Computed values

| crystal | symmetry | system | functional | remark | result | observed |
|---|---|---|---|---|---|---|
| TiTaSiGe | Cm | applied [001]–[010] shear of +5.4% | PBE | - | density of electronic states g(E) within roughly 0.2 eV on either side of the Fermi level 0.498 states/eV per atom; ⟨v<sub>F</sub>⟩ 4.330 10⁵ m/s; ΔE vs. the undeformed cell 7.967 meV per atom; shearing stress (τ) 2.904 GPa | - |
| MnCoPdNi | Pmmm | (100) biaxial strain, ε = -1% | r2SCAN | - | density of electronic states g(E) within roughly 0.2 eV on either side of the Fermi level 0.514 states/eV per atom; ⟨v<sub>F</sub>⟩ 4.779 10⁵ m/s; spin polarisation near the Fermi level -45.90 %; largest local magnetic moment (spin contribution) 3.773 μ_B | - |
| RuCo<sub>3</sub>Si<sub>4</sub> | R3 | - | PBE | - | density of electronic states g(E) within roughly 0.2 eV on either side of the Fermi level 0.519 states/eV per atom; spin polarisation near the Fermi level -56.48 %; largest local magnetic moment (spin contribution) 0.305 μ_B | - |
| Mg<sub>4</sub>CuO<sub>5</sub> | I4/mmm | - | PBEsol | - | density of electronic states g(E) within roughly 0.2 eV on either side of the Fermi level 0.304 states/eV per atom | - |
| Li<sub>2</sub>InHg | Fm-3m | at a pressure of 2 GPa | LDA | - | density of electronic states g(E) within roughly 0.2 eV on either side of the Fermi level 0.264 states/eV per atom; Voigt–Reuss–Hill shear modulus 36.38 GPa; Young's modulus E in the Hill approximation 91.62 GPa; single-crystal elastic constant C11 85.71 GPa; single-crystal elastic constant C12 52.30 GPa; single-crystal elastic constant C44 60.82 GPa | - |
| MoAsBr | P-6m2 | - | rSCAN | - | density of electronic states g(E) within roughly 0.2 eV on either side of the Fermi level 0.881 states/eV per atom | - |
| ZnB4Ge | Pmmm | pressurized to 6 GPa | r2SCAN | - | density of electronic states g(E) within roughly 0.2 eV on either side of the Fermi level 0.183 states/eV per atom | - |
| InGa<sub>3</sub>P<sub>2</sub>Sb<sub>2</sub> | R3m | - | PBEsol | - | density of electronic states g(E) within roughly 0.2 eV on either side of the Fermi level 0.031 states/eV per atom | - |
| La<sub>2</sub>RuAlO<sub>6</sub> | P4/mmm | - | RPBE | - | density of electronic states g(E) within roughly 0.2 eV on either side of the Fermi level 0.281 states/eV per atom | - |
| MnS<sub>2</sub> | R-3m | - | rev-vdW-DF2 | - | density of electronic states g(E) within roughly 0.2 eV on either side of the Fermi level 0.461 states/eV per atom; ⟨v<sub>F</sub>⟩ 2.439 10⁵ m/s; spin polarisation near the Fermi level -11.62 %; largest local magnetic moment (spin contribution) 2.713 μ_B; Drude plasma energy ħω_p averaged over directions 2.108 eV; basal-plane Drude plasma energy ħω_p 2.508 eV | MnS2 (pyrite, Pa-3): ordered moment = 5 μB (for Mn) |
| PdCuAuSn | Pmm2 | - | PBE | - | density of electronic states g(E) within roughly 0.2 eV on either side of the Fermi level 0.372 states/eV per atom | - |
| InHgO | P4/mmm | at the lattice parameters of InNaO | WC | - | density of electronic states g(E) within roughly 0.2 eV on either side of the Fermi level 0.361 states/eV per atom | - |
| CaCd2S3 | Cmmm | on the lattice of SrCd2S3 | LDA | - | density of electronic states g(E) within roughly 0.2 eV on either side of the Fermi level 0.198 states/eV per atom | - |
| KCo<sub>2</sub>Se<sub>2</sub> | I4/mmm | at a pressure of 1.5 GPa | LDA | - | density of electronic states g(E) within roughly 0.2 eV on either side of the Fermi level 0.829 states/eV per atom; spin polarisation near the Fermi level 32.45 %; largest local magnetic moment (spin contribution) 0.802 μ_B | KCo2Se2 (I4/mmm) at ambient pressure: ordered moment = 0.72 μB (single crystal, for Co, SQUID-VSM magnetisation) |
| Cr<sub>2</sub>MnFe | P4/mmm | - | LDA | - | density of electronic states g(E) within roughly 0.2 eV on either side of the Fermi level 1.511 states/eV per atom; spin polarisation near the Fermi level 41.97 %; largest local magnetic moment (spin contribution) 1.355 μ_B | - |
| MnVS<sub>4</sub> | Cmmm | - | PBEsol | - | density of electronic states g(E) within roughly 0.2 eV on either side of the Fermi level 0.732 states/eV per atom; spin polarisation near the Fermi level -17.77 %; largest local magnetic moment (spin contribution) 1.604 μ_B | - |
| CrMoC2 | Pmm2 | - | r2SCAN | - | density of electronic states g(E) within roughly 0.2 eV on either side of the Fermi level 0.263 states/eV per atom; ⟨v<sub>F</sub>⟩ 4.128 10⁵ m/s | - |
| Hf3VCN3 | I4mm | - | PBE | doubtful | density of electronic states g(E) within roughly 0.2 eV on either side of the Fermi level 0.444 states/eV per atom | - |
| Pb<sub>2</sub>Zr<sub>2</sub>Se<sub>3</sub>Te<sub>3</sub> | Amm2 | - | vdW-DF-cx | doubtful: the k-mesh, or the interpolation on it, may be too coarse | density of electronic states g(E) within roughly 0.2 eV on either side of the Fermi level 0.241 states/eV per atom | - |
| SrAl<sub>2</sub>Si<sub>2</sub> | P-3m1 | at a pressure of 2 GPa | PW91 | - | density of electronic states g(E) within roughly 0.2 eV on either side of the Fermi level 0.131 states/eV per atom | - |
| HfZrN<sub>2</sub> | P4/mmm | (001) biaxial strain, ε = -3% | BLYP | - | density of electronic states g(E) within roughly 0.2 eV on either side of the Fermi level 0.318 states/eV per atom; ⟨v<sub>F</sub>⟩ 9.728 10⁵ m/s; ΔE vs. the undeformed cell 41.41 meV per atom; average in-plane stress (σ<sub>xx</sub> + σ<sub>yy</sub>)/2 (tensile > 0) -19.46 GPa | - |
| LiCaAuAl | F-43m | - | PBE | - | density of electronic states g(E) within roughly 0.2 eV on either side of the Fermi level 0.490 states/eV per atom; ⟨v<sub>F</sub>⟩ 5.141 10⁵ m/s | - |
| SiGe | Iba2 | (001) biaxial strain, ε = +1.2% | PBE | doubtful | density of electronic states g(E) within roughly 0.2 eV on either side of the Fermi level 0.127 states/eV per atom | - |
| Al | Fm-3m | -2% uniaxial strain along [111] | PBEsol | - | density of electronic states g(E) within roughly 0.2 eV on either side of the Fermi level 0.388 states/eV per atom; ⟨v<sub>F</sub>⟩ 14.71 10⁵ m/s; ΔE vs. the undeformed cell 1.975 meV per atom; uniaxial normal stress (compression negative) -2.317 GPa | - |
| IrCu | P-1 | - | PBEsol | - | density of electronic states g(E) within roughly 0.2 eV on either side of the Fermi level 1.264 states/eV per atom | - |
| La<sub>2</sub>ScNb | Pmm2 | - | PBE | - | density of electronic states g(E) within roughly 0.2 eV on either side of the Fermi level 1.219 states/eV per atom; ⟨v<sub>F</sub>⟩ 2.581 10⁵ m/s | - |
| Fe4CoNi5 | P4/mmm | on the lattice of Fe4CoPt5 | AM05 | - | density of electronic states g(E) within roughly 0.2 eV on either side of the Fermi level 1.007 states/eV per atom; spin polarisation near the Fermi level -64.01 %; largest local magnetic moment (spin contribution) 2.891 μ_B | - |
| Li2Ag | P6/mmm | on the lattice of Li2Pt | PBEsol | - | density of electronic states g(E) within roughly 0.2 eV on either side of the Fermi level 0.330 states/eV per atom; ⟨v<sub>F</sub>⟩ 7.506 10⁵ m/s; Drude plasma energy ħω_p averaged over directions 6.816 eV; basal-plane Drude plasma energy ħω_p 6.883 eV; free-carrier plasma energy in the c direction 6.679 eV; ρ × λ (directional average) 9.112 10⁻¹⁶ Ω m² | - |
| W<sub>3</sub>Fe | R-3m | - | PBE | - | density of electronic states g(E) within roughly 0.2 eV on either side of the Fermi level 0.749 states/eV per atom; ⟨v<sub>F</sub>⟩ 4.641 10⁵ m/s; spin polarisation near the Fermi level 30.91 %; largest local magnetic moment (spin contribution) 2.310 μ_B | - |
| Cd2Si2As3I3 | Cm | - | revPBE | doubtful | density of electronic states g(E) within roughly 0.2 eV on either side of the Fermi level 0.193 states/eV per atom | - |
| TiMo | P4/mmm | - | PBEsol | - | density of electronic states g(E) within roughly 0.2 eV on either side of the Fermi level 1.292 states/eV per atom; ⟨v<sub>F</sub>⟩ 4.017 10⁵ m/s; largest local magnetic moment (spin contribution) 0.003 μ_B | - |
| HfRhGe | P-62m | (10-10) biaxial strain, ε = +3% | r2SCAN | - | density of electronic states g(E) within roughly 0.2 eV on either side of the Fermi level 0.522 states/eV per atom; ΔE vs. the undeformed cell 25.60 meV per atom; average in-plane stress (σ<sub>xx</sub> + σ<sub>yy</sub>)/2 (tensile > 0) 8.263 GPa | - |